Computed values

At the r²SCAN+rVV10 level, EuB$_{2}$OF$_{6}$ (P$\bar{1}$) shows a volume of 11.1 Å³/atom.

According to DFT-r2SCAN, NaNiTiO$_{4}$ (P2$_{1}$/m) has an E$_{form}$ of -2.20 eV atom⁻¹.

According to PET-MAD, by classical dynamics at 300 K, YCuGe (P6$_{3}$/mmc) (temperature: 2400) has a coefficient of linear thermal expansion (CLTE) at 300 K from MD simulations using a universal machine-learning potential of 10.9 10⁻⁶/K.

At the DFT-HSE06 level, LuBiF$_{6}$ (P2$_{1}$/m) shows a calculated energy band gap of 6.73 eV.

At the DFT-r2SCAN level, Sc$_{2}$(SO$_{3}$)(SO$_{4}$)$_{2}$ (Cc) shows a volume of 14.2 Å³/atom.

According to DFT-HSE06, CsLi2NbSe4 (P-42m) has a calculated direct gap E$_{g}$^dir of 3.07 eV, a density of 2.93 g/cm^3 and an E$_{hull}$ (compound itself excluded from the hull) of 42 meV atom⁻¹.

At the DFT-HSE06 level, Fe$_{8}$Si$_{3}$O$_{16}$ (Pm) shows a calculated direct gap E$_{g}$^dir of 1.11 eV and a density of 4.75 g/cm^3.

At the r²SCANh level, ordered Cd$_{0.5}$Zn$_{0.5}$S (I$\bar{4}$2d) shows a volume of 22.2 Å³/atom.

At the DFT-r2SCAN level, U$_{6}$Si$_{5}$ (C2/m) shows a density of 12.81 g/cm^3, a crystal binding energy relative to isolated atoms of 5.43 eV atom⁻¹ and a N(E$_{F}$) of 0.964 per eV per atom.

According to DFT-r2SCAN, Sc4PtGa12 (Im-3m) has a volume of 17.0 Å³/atom.

According to DFT-r2SCAN, Gd$_{2}$CI (R$\bar{3}$m) has a density of 7.92 g/cm^3, an E$_{hull}$ (compound itself excluded from the hull) of 15 meV atom⁻¹, a crystal binding energy relative to isolated atoms of 5.12 eV atom⁻¹ and a N(E$_{F}$) of 0.24 per eV per atom.

According to a learned potential, on a structure that the potential relaxed and DFT didn't, K$_{6}$MnMo$_{2}$O$_{11}$ (P$\bar{1}$) has a volume of the MLFF-optimized structure without DFT optimization of 17.72 Å³/atom, a MLIP formation energy (MLIP-relaxed structure, no DFT relaxation) of -2.053 eV atom⁻¹ and a MLP-predicted formation energy with respect to competing phases for a structure relaxed by the MLP only, without DFT of 74 meV atom⁻¹.

Experimentally, Cs2AlF5 (Pmn21) has a volume of 19.29 Å³/atom (295 K, diffraction). According to PBE0, Cs$_{2}$AlF$_{5}$ (cesium pentafluoroaluminate) (P4/mmm) has a volume of 21.2 Å³/atom.

At the DFT-r2SCAN level, HfPtBe (Pnma) shows a density of 14.36 g/cm^3, an E$_{hull}$ (compound itself excluded from the hull) of -36 meV atom⁻¹, a crystal binding energy relative to isolated atoms of 6.20 eV atom⁻¹ and a N(E$_{F}$) of 0.43 per eV per atom.

At the DFT-PBE level, Nb$_{2}$B$_{3}$ (Cmcm) shows an E$_{form}$ of -0.78 eV atom⁻¹.

At the DFT-HSE06 level, ordered Na$_{0.5}$Li$_{1.5}$SO$_{4}$ (P$\bar{1}$) shows a magnetic moment per atom of 0.00 μB/atom.

At the r²SCAN+rVV10 level, KBaBiCl6 (Pc) shows an E$_{form}$ of -2.07 eV atom⁻¹.

According to r²SCAN+rVV10, CdTc$_{2}$Te$_{3}$ (I$\bar{4}$m2) has a volume of 28.4 Å³/atom.

As measured, Ag2Se (P212121) has a density of 8.187 g/cm³ and a cohesive energy of 2.91 eV per atom (heats of formation). According to DFT-r2SCAN, Ag$_{2}$Se (silver(I) selenide) (R$\bar{3}$) has a density of 5.72 g/cm^3, an E$_{hull}$ (compound itself excluded from the hull) of 80 meV atom⁻¹ and a crystal binding energy relative to isolated atoms of 2.81 eV atom⁻¹.

According to r²SCAN+U, Rb$_{3}$Co$_{4}$O$_{8}$ (C2) has an E$_{form}$ of -1.29 eV atom⁻¹.

According to r²SCAN+rVV10, pyroxene-type BiGaO$_{3}$ has a density of 7.92 g/cm^3, an E$_{hull}$ (compound itself excluded from the hull) of 16 meV atom⁻¹ and a crystal binding energy relative to isolated atoms of 4.57 eV atom⁻¹.

According to DFT-r2SCAN, MgMn$_{2}$N$_{2}$ (P4$_{2}$/nmc) has a maximum local magnetic moment of 3.27 μ_B, a saturation magnetization of 0.00 T and an energy advantage of parallel spin alignment over the best alternative arrangement of -782 meV per magnetic atom.

At the DFT-PBE level, Li$_{5}$Cu$_{2}$Al (P$\bar{4}$m2) (without spin polarization) shows a density of 2.53 g/cm^3, a crystal binding energy relative to isolated atoms of 2.41 eV atom⁻¹ and a N(E$_{F}$) of 0.38 per eV per atom.

According to r²SCAN+rVV10, Mn$_{3}$Pt$_{2}$Te$_{6}$I$_{2}$ (P$\bar{3}$m1) (remark: the magnetic order is undecided) has a magnetic moment per atom of 0.38 μB/atom.